Computed values

DFT-r2SCAN predicts that tetragonal Rb$_2$CuBr$_7$ (I4/mmm) has an energy of formation of -1.1 eV/atom.

DD-r2SCANH predicts that orthorhombic C$_6$H$_2$Br$_2$N$_2$O (P2$_1$2$_1$2$_1$) has a calculated smallest direct gap of 4.343 eV.

DFT-r2SCAN gives alpha-tellurium dioxide (P4$_1$2$_1$2) (+3% biaxial strain in the (001) plane) (remark: doubtful: two programs disagree under PBEsol) a hole mass (harmonic mean over directions) of 3.726 m_e.

DFT-r2SCAN predicts that monoclinic In$_6$BAsP$_2$Sb$_4$ (Cm) has a density of 5.497 g/cm³, a mean distance to the nearest neighbour of 2.528 Å, a lattice constant a of 18.86 Å, a lattice constant b of 4.346 Å, a lattice constant c of 10.52 Å and a β of the conventional cell of 111.9 °.

SevenNet-0 (machine-learned potential) gives monoclinic Mn$_4$PtNi$_5$ (C2/m) a volume of 12 Å³/atom.

evGW0@PBEsol predicts that B5SbAs4 (R3m) has a calculated band gap of 1.2 eV.

r2SCAN-L predicts that rhombohedral CoPt (R$\bar{3}$m) (at 9 GPa) has a net moment of 1.1 μB/atom. Experimentally, CoPt (L1_0, P4/mmm) at ambient pressure has a saturation moment per atom of 0.95 μB (sample only partially ordered, neutron diffraction).

PET-OMat-S (machine-learned potential) predicts that Ru6Zn5P (Immm) has a lowest optical phonon at the zone centre (negative if imaginary) of 51.92 cm⁻¹.

SevenNet-l3i5 (machine-learned potential) predicts that orthorhombic AlAsO$_4$ (aluminium arsenate) (Cmcm) has a shear modulus (Hill average) of 66.77 GPa, a Young's modulus (Hill average) of 162.5 GPa, a Poisson's ratio (Hill average) of 0.217, a longitudinal speed of sound in a polycrystal of 6.630 km/s, a transverse speed of sound in a polycrystal of 3.986 km/s and an elastic Debye temperature of 591.5 K.

DFT-PBEsol predicts that orthorhombic MnTe$_2$ (manganese ditelluride) (Pnnm) has an energy of formation of -0.2 eV/atom. Experimentally, MnTe2 (Pa-3) has a formation enthalpy of -124.7 kJ/mol, or -0.4308 eV/atom (powder, 298 K, EMF with liquid electrolyte).

MACE-MPA-0 (machine-learned potential) predicts that cubic MnF$_3$ (manganese trifluoride) (Pm$\bar{3}$m) has a bulk modulus of 76 GPa.

PET-OMAD-S (machine-learned potential) predicts that tetragonal Ga$_3$BP$_4$ (I$\bar{4}$2m) (Fmm2 order) has a volume of 18 Å³/atom.